First-principles data

According to r²SCAN, HfPd$_{2}$Pt (space group No. 123) has a calculated energy band gap of 0.0 eV.
At the HSE06 level, C$_{2}$Na$_{2}$Pt (space group No. 164) shows a calculated energy band gap of 0.9 eV.
In experiments on GaTe (P63/mmc), the smallest direct gap is 1.45 eV (film, optical transmission). At the HSE06 level, hexagonal GaTe (space group P63/mmc) shows a calculated energy band gap of 0.9 eV.
According to HSE06, Hf$_{2}$N$_{2}$Po (space group No. 194) has a calculated energy band gap of 0.0 eV.